Computed values

compound, space group, case, theory, remark, result, measured
tetragonal PdHfSrAs2, #119, at the lattice parameters of SrHfNiAs2, HISS, -, calculated bandgap 0.48 eV, -
TaAu, P4/nmm, -1.2% uniaxial strain along [100], DFT-HSE06, without LO-TO splitting, highest phonon wavenumber at q = 0 (without LO–TO splitting) 186 1/cm, -
tetragonal Al5P4Sb, #82, -, DFT-PBEsol, doubtful, electron effective mass m* 0.32 m0, -
rhombohedral Al2Ga3AsSb4, #160, -, DFT-r2SCAN, -, formation energy per atom -0.27 eV/atom, -
orthorhombic Zn2InMg, #65, -, PBEsol+D3(BJ), -, DOS within ~0.2 eV of EF 0.333 states/eV per atom; average Fermi velocity 12.13 10⁵ m/s, -
rhombohedral HgNa3F6, #146, pressurized to 16 GPa, optPBE-vdW, -, average volume per atom 11.5 Å³ per atom, -
rhombohedral Ga7As2Sb5, #160, -, PET-OMAD-S+D3(BJ) (machine-learned potential), -, "C44 25.20 GPa; VRH Poisson's ratio 0.278; Vickers hardness (empirical model) 4.352 GPa; speed of sound (longitudinal, polycrystalline) 4.053 km/s; speed of sound (shear waves, polycrystal) 2.247 km/s; Debye temperature from elastic constants 251.8 K", -
HfTiMoCu, F-43m, -, DFT-HSE06, -, DOS within ~0.2 eV of EF 0.617 states/eV per atom; average Fermi velocity 4.218 10⁵ m/s; polycrystalline shear modulus in the Voigt-Reuss-Hill approximation 61.59 GPa; isotropic Young's modulus in the Voigt–Reuss–Hill (VRH) scheme 163.4 GPa; C11 228.8 GPa; C12 121.5 GPa, -
orthorhombic Al4InZn3La2, #38, -, DFT-HSE06, -, formation energy per atom -0.48 eV/atom, -
rhombohedral Ga2TeS, #160, -, DFT-r2SCAN, -, average volume per atom 22.1 Å³ per atom, -
delafossite YCuO2, R-3m, +1.6% biaxial strain in the (0001) plane, WC, -, average volume per atom 15.5 Å³ per atom, -
tetragonal WBaSe4, #141, -, DD-RSH-CAM, -, calculated smallest direct gap 2.258 eV, -
rhombohedral Sn2Au, #166, [11-20]–[0001] shear strain: +1.5%, rSCAN, -, DOS within ~0.2 eV of EF 0.477 states/eV per atom; average Fermi velocity 9.869 10⁵ m/s, -
NiAs-type SnCu, P63/mmc, -, PET-OMat-S (machine-learned potential), -, average volume per atom 19.4 Å³ per atom, volume 19.33 Å³/atom (diffraction)
tetragonal AuMoHf2, #123, -, DFT-HSE06, -, lowest ω_opt(Γ) (< 0 if imaginary) 70.44 1/cm, -
tetragonal Zn8Cd, #139, -, MACE-MPA-0 (machine-learned potential), without LO-TO splitting, highest phonon wavenumber at q = 0 (without LO–TO splitting) 142 1/cm, -